Benchmark for double perovskite Ba2CoWO6

Net moment: calculated: PW91 0.3 μB/atom; B3LYP 0.3 μB/atom; TPSS 0.3 μB/atom; PBE0 0.3 μB/atom; r²SCAN0 0.3 μB/atom; SCAN 0.3 μB/atom; WC 0.3 μB/atom; PBEsol 0.3 μB/atom; r²SCANh 0.3 μB/atom; r²SCAN+D3 0.3 μB/atom; PBE 0 μB/atom; HSE06 0.3 μB/atom; r2SCAN 0.3 μB/atom; LDA 0.3 μB/atom | lab: 0.21 μB (saturation moment per atom, in a saturating field, 1.6 K, pulsed-field magnetization)
Lattice constant a: calculated: r²SCAN+D4 8.084 Å; PBE+D3 8.095 Å; PBEsol 8.021 Å; revPBE+D3 8.11 Å; r²SCAN0 8.08 Å; r²SCAN+rVV10 8.07 Å; revPBE 8.222 Å; LDA 7.928 Å; PBE+U 8.194 Å; RPBE 8.248 Å; HSE06 8.107 Å; r2SCAN 8.089 Å; PBE0 8.106 Å; PBE 8.154 Å | lab: 8.108 Å (diffraction); 8.103 Å (diffraction)
Volume: calculated: PBE+D3 13.26 Å³/atom; PBE0 13.31 Å³/atom; r2SCAN 13.3 Å³/atom; BLYP 14.13 Å³/atom; LDA 12.46 Å³/atom; HSE06 13.31 Å³/atom; r²SCAN0 13.19 Å³/atom; RPBE 14.03 Å³/atom; WC 13.01 Å³/atom; revPBE 13.9 Å³/atom; PBE 13.55 Å³/atom; r²SCANh 13.27 Å³/atom; HSEsol 12.91 Å³/atom; PBEsol 12.9 Å³/atom | lab: 13.30 Å³/atom (diffraction)
Band gap: calculated: revPBE 0.26 eV; BLYP 0.22 eV; LDA 0.00 eV; HSE03 0.00 eV; r²SCAN+D3 0.64 eV; PBEsol 0.00 eV; r2SCAN 0.00 eV; PBE 0.10 eV; LAK 0.00 eV; PW91 0.00 eV; GW (G0W0@r²SCAN) 2.36 eV; B3LYP 3.21 eV; r²SCAN+rVV10 0.00 eV; PBE0 3.79 eV | lab: 2.46 eV (powder, diffuse reflectance); 2.32 eV (optical gap, powder, surface photovoltage at room temperature)
Néel temperature: calculated: r²SCAN+U 21 K | lab: 17 K (B-site ordered perovskite); 14 K (from the magnetic susceptibility, on a single crystal)
Highest zone-center phonon (calculated without LO-TO splitting): calculated: PBEsol+U 806 cm⁻¹; r²SCAN+U 812 cm⁻¹ | lab: 800 cm⁻¹ (powder, Raman)